NaZnSb (P4/nmm): theory against experiment

Volume. Calculations give 24.61 Å³/atom with HSE06 hybrid DFT, 23.81 Å³/atom with PET-OMAD-S (machine-learned potential), 23.83 Å³/atom with GGA-PBEsol, 23.73 Å³/atom with WC, 24.23 Å³/atom with r2SCAN meta-GGA, 25.54 Å³/atom with CHGNet 0.3.0 (machine-learned potential), 23.85 Å³/atom with HSEsol, 24.99 Å³/atom with GGA-PBE, 23.81 Å³/atom with r2SCAN+rVV10, 22.53 Å³/atom with DFT-LDA, 24.09 Å³/atom with PET-MAD-S 1.6 (machine-learned potential), 24.31 Å³/atom with optB86b-vdW, 25.17 Å³/atom with PET-OMat-S (machine-learned potential) and 25.55 Å³/atom with SevenNet-0 (machine-learned potential). Experiment gives 24.61 Å³/atom (diffraction).